crystal	symmetry	case	functional	calculated min. direct gap [eV]	expt.
zinc-blende GaP	F-43m	(110) surface, 3.9 Å film	GGA-PBEsol	2.079	bulk GaP (F-43m): smallest direct gap = 2.78 eV (E0 end point of the alloy series)